At the LDA level, the AlB2-type CrB₂ (112̄0) surface (7.4 Å film) shows a magnetic moment of 0.1 μ_B/atom.

According to HSE06@PBE, a sheet of In₃GaSe₃S in Pm (2 layers) has a conduction band minimum below the vacuum level of 4.3 eV.

According to r²SCAN, W incorporated on the Ta sublattice (W_Ta) in AlB2-type TaB₂ in P6/mmm (1 in 8) has a ΔE_sub of 1.9 eV.

At the GFN1-xTB (tight binding) level, InGaAl₄P₆ in P3m1 shows an isotropic shear modulus μ (Hill approximation) of 33.54 GPa, an E_VRH of 86.81 GPa, an elastic stiffness constant C11 of 119.9 GPa, an elastic stiffness constant C12 of 47.98 GPa, an elastic stiffness constant C13 of 41.35 GPa and an elastic stiffness constant C33 of 131.5 GPa.

According to LAK, a neutral Ge-on-Si antisite (site 2 of 2) in GeSi5N8 in I-4 (28-atom cell, from the pure elements) (remark: doubtful: it includes the strain energy of another functional's geometry) has an energy of formation of 2.5 eV.

At the MACE-MPA-0 (machine-learned potential) level, B2 AlRu shows an average volume per atom of 14 A^3/atom. Experiment gives it a volume of 13.39 Å³/atom (diffraction).

According to BLYP, a neutral Zr vacancy (V_Zr) in HfZrO₄ in I4₁/a (24-atom cell) has a net magnetic moment of the simulation cell (spin only) of 4 μB and a largest on-site spin moment of 0.657 μB.

At the AM05 level, TaNbW₁₂ in Cmmm shows an average volume per atom of 16 A^3/atom.

According to PET-OMat-S (machine-learned potential), a sheet of 1T-TaS₂ in P3̄m1 (1 layer) (remark: doubtful: it includes the strain energy of another functional's geometry) has a heat of formation of -1.0 eV per atom.

At the MACE-MPA-0+D3(BJ) (machine-learned potential) level, Li2TaNbO6 in R3 shows an isotropic shear modulus μ (Hill approximation) of 76.27 GPa, an E_VRH of 188.6 GPa, an E_mix (ref. LiNbO₃ and LiTaO₃, both R3c) of -6.311 meV/atom, a ν (Hill average) of 0.236, a speed of sound (longitudinal, polycrystalline) of 6.076 km s⁻¹ and a transverse acoustic velocity vT in polycrystalline form of 3.571 km s⁻¹.

According to PBE, the (111) surface of RuAg2 in Fm-3m (3.6 Å film) has an average nearest-neighbor distance of 2.629 Å, a slab thickness d between the centres of the outermost atoms of 1.349 Å and a min. internuclear distance of 2.629 Å.

At the revPBE+D3(BJ) level, Ag in Fm-3m shows a theoretical energy band gap of 0.0 eV. When it is measured, the band gap is 0 eV (a metal, no gap).

According to PBE, the SiGeO₄ (110) surface in I4₁md (8.6 Å film) (remark: doubtful: it includes the strain energy of another functional's geometry) has an E_surf of 0.8 J m-2.

At the r²SCAN+D3(BJ) level, a sheet of ZrSSe in P3m1 (3 layers) (remark: doubtful) shows a valence band maximum below the vacuum level of 6.1 eV.

At the LDA level, Na₂CdPb in F4̄3m shows a density of states within about 0.2 eV of the Fermi energy of 0.230 states/eV per atom and an average Fermi velocity of 6.830 10⁵ m/s.

According to HSEsol, AgCrSTe in Cm (remark: doubtful: so small a gap may close between the k-points) has a theoretical energy band gap of 0.1 eV.

At the PBEsol level, Hg₂TeSe in P4̄m2 shows an incompressibility of 46 GPa.

According to PBE, VNiF in R3m has a density of states within about 0.2 eV of the Fermi energy of 0.985 states/eV per atom, an average Fermi velocity of 2.550 10⁵ m/s, an isotropic shear modulus μ (Hill approximation) of 26.05 GPa, an E_VRH of 70.66 GPa, an elastic stiffness constant C11 of 173.9 GPa and an elastic stiffness constant C12 of 138.6 GPa.

At the PET-OMat-S (machine-learned potential) level, the pyrite-type NiS₂ (001) surface (11.0 Å film) shows an E_surf of 0.2 J m-2.

According to r²SCAN, a sheet of Mo₃S₄Se₂ in Cm (2 layers) has an electron effective mass of 0.52 mₑ.

According to rev-vdW-DF2, a sheet of r-BN in R3m (3 layers) has a theoretical energy band gap of 4.2 eV. Experiment gives BN (R3m) an optical gap of 6.15 eV (film, 1 layer, 4 K, deep-UV reflectance contrast).

At the revPBE level, a neutral W vacancy (V_W) in a sheet of WS₂ (36-atom cell, W-rich) (remark: doubtful: it includes the strain energy of another functional's geometry) shows an energy of formation of 6.4 eV.

According to PBE+D3(BJ), Hf₃Se₅Te in Cm has an average spacing between adjacent layers of 6.206 Å.

At the PBEsol level, the Cd₄S₂SeTe (010) surface in Cm (10.7 Å film) shows an E_surf of 0.3 J m-2.